Simulation summary

crystal	space group	system	method	remark	result	experiment
ordered Hf0.25Zr0.5Ti0.25O2	C222, #21	+1.6% uniaxial strain along [001]	PBEsol	-	volume 13 Å3/atom	-
Cd3SSe2	I-4m2, #119	-	r2SCAN	-	second-order elastic constant C33 65.90 GPa; second-order elastic constant C44 23.11 GPa; VRH Poisson's ratio 0.369; isotropic aggregate V_P 3.794 km s⁻¹; transverse sound velocity v_t of the polycrystalline aggregate 1.728 km s⁻¹; Debye characteristic temperature from elastic data 191.7 K	-
wurtzite CdO	P63mc, #186	-1% biaxial strain in the (0001) plane	PBEsol	without LO-TO splitting	ω_max(Γ) 450 cm⁻¹	unstrained CdO (rocksalt, Fm-3m): highest zone-centre phonon 262 cm⁻¹ (infrared measurements)
HfN	P63mc, #186	-	LDA	-	formation enthalpy -1.6 eV atom⁻¹	HfN (NaCl type, Fm-3m): formation enthalpy -369.4 kJ/mol
Ba2Mn2As2O	P63/mmc, #194	-	PBEsol	not the ground state	theoretical density 5.665 g/cm³; average nearest-neighbor distance ⟨d_NN⟩ 2.455 Å; unit-cell parameter a 4.427 Å; unit cell dimension c 19.01 Å; mean As-site bond distance (CN = 3) 2.622 Å	-
GaAl2SbAs2	P3m1	-	PBE	-	theoretical density 4.242 g/cm³; average nearest-neighbor distance ⟨d_NN⟩ 2.518 Å; unit-cell parameter a 4.175 Å; unit cell dimension c 10.25 Å; mean Sb-site bond distance (CN = 4) 2.635 Å	-
C15 ZrFe2	Fd-3m	-	r2SCAN	-	bulk modulus B_0 135 GPa	bulk modulus 148.2 GPa (C15 Laves, polycrystal, corrected for porosity, ultrasonic pulse-echo)
ordered Cd0.2Hg0.2Zn0.6S	R3m, #160	+1.6% biaxial strain in the (0001) plane	Stillinger-Weber (force field)	-	volume 22 Å3/atom	-